SnF4 (I4/mmm): theory against experiment

Formation energy: experiment: -1171 kJ/mol, or -2.428 eV/atom (formation enthalpy) | calculated: r2SCAN -2.622 eV/atom; HSE06, corrected for spin-orbit coupling -2.472 eV/atom; vdW-DF3-opt2 -2.473 eV/atom; OFR2 -2.358 eV/atom; PBE -2.353 eV/atom; LDA -2.57 eV/atom; PBE0 -2.484 eV/atom; vdW-DF-cx -2.416 eV/atom; r²SCAN+D3(BJ) -2.635 eV/atom; r²SCAN+rVV10 -2.674 eV/atom; PBEsol -2.377 eV/atom; PBE+D3 -2.38 eV/atom; PET-MAD-S 1.6+D3(BJ) (machine-learned potential) -2.653 eV/atom; HSE06 -2.477 eV/atom
Cohesive energy: experiment: 3.69 eV per atom (heats of formation) | calculated: diffusion Monte Carlo, on the r²SCAN+rVV10 structure 4.08 eV/atom; r²SCAN+rVV10 4.08 eV/atom; RPA, on the r²SCAN+rVV10 structure 3.77 eV/atom; the RPA on formation and cohesion (on r²SCAN's orbitals) 3.77 eV/atom; AFQMC, on the r²SCAN+rVV10 structure 3.93 eV/atom; PBE 3.92 eV/atom; r2SCAN 3.98 eV/atom
Density: experiment: 4.78 g/cm³ (tetragonal, 298 K); 4.975 g/cm³; 4.75 g/cm³ | calculated: r2SCAN 4.94 g/cm³; r²SCAN+D3(BJ) 5.062 g/cm³; optB86b-vdW 4.83 g/cm³; PBE 4.24 g/cm³; PBE+D3(BJ) 4.667 g/cm³; r²SCAN+rVV10 5.11 g/cm³
Volume: experiment: 13.01 Å³/atom (diffraction) | calculated: B3LYP 14.46 Å³/atom; LDA 12.2 Å³/atom; HSE06 14.02 Å³/atom; PBEsol 13.77 Å³/atom; r²SCAN+D3 12.86 Å³/atom; AFQMC on the volume (with the RPA's size correction and r²SCAN+rVV10's curve) 12.73 Å³/atom; MACE-MPA-0+D3(BJ) (machine-learned potential) 13.96 Å³/atom; PBE0 14.01 Å³/atom; r2SCAN 13.08 Å³/atom; PET-OMat (a learned potential that was trained on PBE), at its own relaxed structure and not DFT's 14.87 Å³/atom; HSE06+D3 13.17 Å³/atom; PET-OMATPES (a learned potential that was trained on r²SCAN), at its own relaxed structure and not DFT's 12.9 Å³/atom; SCAN 12.9 Å³/atom; PBE 15.26 Å³/atom
Lattice constant a: experiment: 4.044 Å (powder, Guinier-de Wolff X-ray diffraction); 4.048 Å (SnF4 type); 4.05 Å (diffraction) | calculated: HSE06 4.092 Å; PBE 4.161 Å; PBE0 4.092 Å; BLYP 4.194 Å; r²SCANh 4.062 Å; r²SCAN+rVV10 4.062 Å; LDA 4.042 Å; r²SCAN+D4 4.069 Å; PBEsol 4.105 Å; vdW-DF2 4.192 Å; HSE06+D3 4.071 Å; vdW-DF3-opt2 4.113 Å; BEEF-vdW 4.175 Å; rVV10 4.145 Å
Lattice constant c: experiment: 7.924 Å (powder, Guinier-de Wolff X-ray diffraction); 7.93 Å (diffraction) | calculated: HSE06 8.372 Å; LAK 7.679 Å; PBEsol 8.174 Å; optB86b-vdW 7.904 Å; LDA 7.567 Å; revPBE+D3 8.293 Å; r²SCAN0 7.825 Å; PBE 8.81 Å; PBE0 8.367 Å; r2SCAN 7.867 Å; HSEsol 8.014 Å; B3LYP 8.511 Å; PBE+D3(BJ) 8.052 Å; r²SCANh 7.849 Å